Computed values

Compound, Symmetry, System, Method, Remark, Result, measured
wurtzite magnesium oxide, P6₃mc, with the lattice vectors of ZnO, r2SCAN meta-GGA, -, shear modulus (Hill average) 54.59 GPa; Young's modulus (Hill average) 143.1 GPa; elastic constant C11 208.7 GPa; elastic constant C12 101.0 GPa; elastic constant C13 83.83 GPa, "unstrained MgO (Fm-3m): shear modulus 130 GPa, Young's modulus 303.4 GPa (ceramic)"
Ir₇Pt, Cmmm, (010)-plane biaxial strain: -1.2%, vdW-DF-C09, -, calculated band gap 0.0 eV, -
SrAg2As2, P4/nmm, -, PET-OMat-S (machine-learned potential), -, volume 23 Å³/atom, -
chalcopyrite AgGaSe2, I-42d, -, HSE06@PBE, -, calculated band gap 1.1 eV, "band gap 1.8 eV (chalcopyrite, 298 K)"
CoCu, P4/nmm, -, DFT (PBE), -, density 8.865 g/cm³; mean distance to the nearest neighbour 2.474 Å; lattice constant a 2.551 Å; lattice constant c 7.054 Å; mean distance from the Co site to its 12 nearest neighbours 2.504 Å, -
Mo₄S₅SeTe₂, P3m1, (0001)-plane biaxial strain: -1.5%, rev-vdW-DF2, -, strain normal to the (0001) plane 0.659 %, -
ReTiMo₂Te₈, Pmm2, strained +3.38% in shear between [100] and [010], r2SCAN meta-GGA, -, density of states within about 0.4 eV of the Fermi level 0.519 states/eV per atom, -
Ba2ZrTiO6, Fm-3m, -, DFT-LDA, -, mean electron mass 0.57 m_e, -
Y₂AlN₃, P6₃mc, -, optB88-vdW, -, calculated smallest direct gap 2.354 eV, -
cubic vanadium nitride, -, -, DFT-LDA, -, volume 8 Å³/atom, volume 8.79 Å³/atom (diffraction)
InGa₂AlSb₄, Cm, -, DFT (PBEsol), -, mean distance from the Sb site to its 4 nearest neighbours 2.698 Å, -
WV₂CrN₄, P3̄m1, -, SevenNet-0 (machine-learned potential), -, energy of formation -0.7 eV/atom, -
Ba₂F₃Cl, R3m, -, SevenNet-0 (machine-learned potential), -, energy of formation -3.5 eV/atom, -
CoInFeO₄, Imma, -, PBE+U, -, lattice constant a 6.126 Å; lattice constant b 6.291 Å; lattice constant c 8.815 Å, -
FeCoF₄, Cmmm, -, SCAN, -, calculated band gap 0.2 eV, -
t-zirconia, -, "uniaxially strained by +1% along [001], zero transverse strain", PET-MAD-S 1.6 (machine-learned potential), -, "energy relative to the unstrained cell 1.013 meV/atom; uniaxial stress, positive in tension 2.822 GPa", -
VNbO₄, Pmmm, (001)-plane biaxial strain: +0.5%, DFT (PBE), -, longest distance from O to its first shell of neighbours 2.041 Å; strain normal to the (001) plane -0.243 %, -
spinel Y2CdS4, Fd-3m, at 1.5 GPa, DFT-LDA, -, volume 24 Å³/atom, -
ordered Mg₀.₂Zn₀.₈O, I4̄m2, (100)-plane biaxial strain: -3%, DFT (PBE), -, calculated smallest direct gap 1.015 eV, "Mg0.2Zn0.8O (alloy, Fm-3m): smallest direct gap 4.73 eV (film, abstract says band gap)"
Ti₂TaVSi₄, Pmmm, uniaxial strain ∥ [010]: +1.5%, WC, -, density of states within about 0.2 eV of the Fermi level 0.530 states/eV per atom, -
3R-MoSe2, R3m, -, rev-vdW-DF2, -, calculated smallest direct gap 1.435 eV, "MoSe2 (2H, P63/mmc): smallest direct gap 1.6 eV"
LaScAl2O6, P4/mmm, -, revPBE, -, calculated smallest direct gap 2.492 eV, -
Ba₂TiSnO₆, Pmm2, (001)-plane biaxial strain: -0.75%, DFT (PBE), -, volume 14 Å³/atom, -
ordered MoS₀.₅Se₁.₅, P3m1, -, GFN1-xTB (tight binding), doubtful: it relaxed to a cell whose proportions differ from the given one's by over 8%, volume 20 Å³/atom, -